## Ni₂AlO₄ (space group Fd-3m)
PBE+U results
volume: 10 Å³/atom

## Zn₂TiMnO₆ (space group P4/mmm), on the lattice of Cd2TiMnO6
DFT (PBE) results
remark: doubtful
density of states within about 0.2 eV of the Fermi level: 0.151 states/eV per atom
spin polarisation near the Fermi level: 29.90 %

## Pd2Si (space group P63/mmc)
PET-OMat-S (machine-learned potential) results
elastic constant C11: 212.3 GPa
elastic constant C12: 242.9 GPa
elastic constant C13: 130.3 GPa
elastic constant C33: 178.7 GPa
elastic constant C44: 55.98 GPa

## Cd5Se2Te3 (space group C2/m)
DFT (PBEsol) results
remark: doubtful: it includes the strain energy of another functional's geometry
energy of formation: -0.3 eV/atom

## GeSi₂N₄ (space group R3m), at 8 GPa
DFT-LDA results
calculated smallest direct gap: 2.683 eV

## 2H beta-GaSe, started as P63/mmc
PBE+D3(BJ) results
volume: 25 Å³/atom
experiment: volume 24.13 Å³/atom (diffraction)

## SrHfSe6, sheet
DFT (PBE) results
lowest optical phonon at the zone centre (negative if imaginary): 30.51 cm⁻¹

## rock-salt InAs, +1.6% uniaxial strain along [110]
PET-MAD-S 1.6 (machine-learned potential) results
energy relative to the unstrained cell: 1.139 meV/atom
uniaxial stress, positive in tension: 1.020 GPa

## PtNiTe₂ (space group P-3m1)
PET-OMat-S (machine-learned potential) results
elastic constant C44: 21.52 GPa

## ordered Sr₀.₅Ca₀.₅TiO₃ (space group Cmmm), on the lattice of SrCaZr2O6
hybrid DFT (HSE06) results
calculated band gap: 3.0 eV

## LiI (space group Fm-3m), at 3 GPa
GW (G0W0 from LDA) results
calculated smallest direct gap: 6.391 eV
experiment: LiI (Fm-3m) at ambient pressure: band gap 5.9 eV

## ordered In₀.₅Ga₀.₂₅Al₀.₂₅N (space group Cm)
PBE+D2 results
remark: doubtful: it includes the strain energy of another functional's geometry
energy of formation: -0.5 eV/atom

## PdZnPb2O6 (space group R3)
DFT (PBE) results
density: 8.502 g/cm³
mean distance to the nearest neighbour: 2.093 Å
lattice constant a: 5.614 Å
lattice constant c: 14.64 Å
mean distance from the Pd site to its 6 nearest neighbours: 2.051 Å

## ordered BaZr₀.₅Hf₀.₅O₃ (space group P4/mmm), on the lattice of Ba2ZrTiO6
MS2 results
calculated smallest direct gap: 3.811 eV

## Ag₂CuSn (space group P3m1)
MACE-MPA-0 (machine-learned potential) results
volume: 19 Å³/atom

## Mg2AlNbO6 (space group R3), R3 order with 46% unlike pairs
DFT (PBE) results
lattice constant a: 5.091 Å
lattice constant c: 14.01 Å
density: 4.191 g/cm³
mean distance to the nearest neighbour: 1.931 Å